First-principles data

MgLa2FeSe6 in R-3 by HSE06 → net magnetic moment μ 0.08 μB/atom
Ni3O in P6322, on the lattice of Ni3N by PBEsol → net magnetic moment μ 0.17 μB/atom
Ba2YFe3O8 in P4/mmm, under biaxial strain of -1.5% in the (100) plane by HSE06 → net magnetic moment μ 1.07 μB/atom
Mn5Pb2Al in I4/mmm by HSE06 (remark: doubtful: it relaxed to a cell whose proportions differ from the given one's by over 8%) → net magnetic moment μ 2.67 μB/atom
MnPtNi2 in P4/mmm by LDA (remark: doubtful) → net magnetic moment μ 1.03 μB/atom
AgCrP2S6 (silver chromium thiophosphate) in P2/c, uniaxial strain ∥ [001]: -1.2% by HSE12s (remark: not the ground state) → net magnetic moment μ 0.30 μB/atom
U2NiCdSn2 in P-6m2 by SOGGA11 → net magnetic moment μ 0.00 μB/atom
Ag3ReF7 in Cm by PBEsol → net magnetic moment μ 0.27 μB/atom
fct PtFe by SCAN (remark: not the ground state) → net magnetic moment μ 0.00 μB/atom; vs measured: net moment = 1.7 μB/atom
FeI3 in R-3, on the lattice of RuI3 by HSE06 → net magnetic moment μ 1.25 μB/atom
NpNi2Ge2 in P4/mmm, +1.5% [001] uniaxial strain, lateral dimensions fixed by PBEsol → net magnetic moment μ 0.01 μB/atom
VPt2Te6 in P-3m1 by PBEsol+SOC → net magnetic moment μ 0.18 μB/atom
Co3AgAl4 in P3m1, lattice parameters set to Co3CuAl4 values by r²SCAN → net magnetic moment μ 0.58 μB/atom
TiFe2Al in P4/mmm by HSE06 (remark: doubtful) → net magnetic moment μ 0.69 μB/atom; vs measured: TiFe2Al (phase not stated): saturation moment per atom = 0.0275 μB (4.2 K)
FeNi12Ag3 in P4/mmm by HSE06 (remark: doubtful: the cells may be in different spin or electronic states, so their differences needn't come from the stated change) → net magnetic moment μ 0.75 μB/atom
EuHgPb in P63mc by LDA → net magnetic moment μ 2.33 μB/atom